{"compound": "Fe2S3N", "space_group": "No. 6", "method": "DFT-PBEsol", "ΔEf [eV atom⁻¹]": -0.34}
{"compound": "gamma-TeO2", "space_group": "P212121", "method": "DFT (LDA)", "remark": "doubtful: it includes the strain energy of another functional's geometry", "ΔEf [eV atom⁻¹]": -1.34, "measured": "TeO2 (P41212): formation enthalpy -322.6 kJ/mol, or -1.115 eV/atom (298 K)"}
{"compound": "ZnCd3Hg2O6", "space_group": "No. 8", "method": "DFT (r2SCAN)", "ΔEf [eV atom⁻¹]": -1.00}
{"compound": "Zr5Ru", "space_group": "No. 12", "method": "DFT (r2SCAN)", "ΔEf [eV atom⁻¹]": -0.21}
{"compound": "HfZrTiNi4AsP3", "space_group": "No. 6", "method": "DFT-PBEsol", "ΔEf [eV atom⁻¹]": -1.01}
{"compound": "Ti4Co3IrAs4", "space_group": "No. 215", "method": "SevenNet-l3i5+D3(BJ) (machine-learned potential)", "ΔEf [eV atom⁻¹]": -0.82}
{"compound": "Ti4CoAl3", "space_group": "No. 8", "method": "DFT-PBEsol", "ΔEf [eV atom⁻¹]": -0.26}
{"compound": "Hf3Zr3RuS", "space_group": "No. 1", "method": "r²SCAN+SOC", "remark": "doubtful: it includes the strain energy of another functional's geometry", "ΔEf [eV atom⁻¹]": -0.49}
{"compound": "CaFe3O5", "space_group": "Cmcm", "method": "DFT (r2SCAN)", "ΔEf [eV atom⁻¹]": -1.98}
{"compound": "Mg2YAs2", "space_group": "P-3m1", "method": "BEEF-vdW", "remark": "doubtful: it includes the strain energy of another functional's geometry", "ΔEf [eV atom⁻¹]": -0.83}
{"compound": "Hf8Au2SiGeC4", "space_group": "No. 44", "method": "DFT-PBEsol", "ΔEf [eV atom⁻¹]": -0.81}
{"compound": "Li2Mg3CdSc2Te8", "space_group": "No. 5", "method": "DFT (LDA)", "remark": "doubtful: it includes the strain energy of another functional's geometry", "ΔEf [eV atom⁻¹]": -0.82}
{"compound": "cubic BaSi2", "method": "PET-OMat-S (machine-learned potential)", "ΔEf [eV atom⁻¹]": -0.30, "measured": "BaSi2 (Pnma): formation enthalpy -140 kJ/mol (powder, Knudsen effusion vapour pressures)"}
{"compound": "Ba3In2As2P2", "space_group": "No. 8", "method": "SevenNet-0 (machine-learned potential)", "ΔEf [eV atom⁻¹]": -0.83}
{"compound": "ScHf2Zr3N6", "space_group": "No. 12", "method": "vdW-DF-cx", "remark": "doubtful: it includes the strain energy of another functional's geometry", "ΔEf [eV atom⁻¹]": -2.26}
{"compound": "Au3Zn2Cu6", "space_group": "No. 12", "method": "hybrid DFT (HSE06)", "ΔEf [eV atom⁻¹]": -0.14}
{"compound": "Al4Se4TeS", "space_group": "Pmm2", "method": "DFT (r2SCAN)", "ΔEf [eV atom⁻¹]": -0.96}
{"compound": "Pb5Sn3S8", "space_group": "No. 25", "method": "DFT-PBEsol", "ΔEf [eV atom⁻¹]": -0.51}
{"compound": "In8Al4P6Sb3As3", "space_group": "No. 8", "method": "PET-OMat-S (machine-learned potential)", "ΔEf [eV atom⁻¹]": -0.24}
{"compound": "SrZn2Al2", "space_group": "No. 139", "method": "DFT-PBEsol", "ΔEf [eV atom⁻¹]": -0.29}
{"compound": "Pd3Ge", "space_group": "No. 62", "method": "PET-OMat-S (machine-learned potential)", "ΔEf [eV atom⁻¹]": -0.44}
{"compound": "purple plague (AuAl2)", "method": "DFT-PBEsol", "ΔEf [eV atom⁻¹]": -0.45, "measured": "formation enthalpy -30.2 kcal/mol (298 K)"}
{"compound": "Rb2PbSn2Se4", "space_group": "No. 12", "method": "hybrid DFT (HSE06)", "ΔEf [eV atom⁻¹]": -0.77}
{"compound": "KAgReCl6", "space_group": "P312", "method": "DFT-PBEsol", "ΔEf [eV atom⁻¹]": -0.93}
{"compound": "La2PbI2", "space_group": "No. 166", "system": "2D sheet, number of layers: 1", "method": "PET-OMat-S (machine-learned potential)", "remark": "doubtful: it includes the strain energy of another functional's geometry", "ΔEf [eV atom⁻¹]": -1.23}
{"compound": "Rh4PtGa5", "space_group": "P4/mmm", "method": "DFT (LDA)", "remark": "doubtful: it includes the strain energy of another functional's geometry", "ΔEf [eV atom⁻¹]": -0.62}
{"compound": "MgPt4Ni4", "space_group": "I4/mmm", "method": "vdW-DF2", "ΔEf [eV atom⁻¹]": -0.24}
{"compound": "RbCdSbBr2Cl4", "space_group": "No. 5", "method": "DFT-PBEsol", "ΔEf [eV atom⁻¹]": -1.20}
{"compound": "CaPdMnGe2", "space_group": "No. 119", "method": "DFT (r2SCAN)", "ΔEf [eV atom⁻¹]": -0.63}
{"compound": "CaCuIn2", "space_group": "No. 63", "method": "DFT (r2SCAN)", "ΔEf [eV atom⁻¹]": -0.40}
{"compound": "La6SbBiAs4", "space_group": "No. 5", "method": "DFT (r2SCAN)", "remark": "doubtful: it includes the strain energy of another functional's geometry", "ΔEf [eV atom⁻¹]": -1.67}
{"compound": "AuCuSn2", "space_group": "No. 164", "method": "DFT (r2SCAN)", "ΔEf [eV atom⁻¹]": -0.07}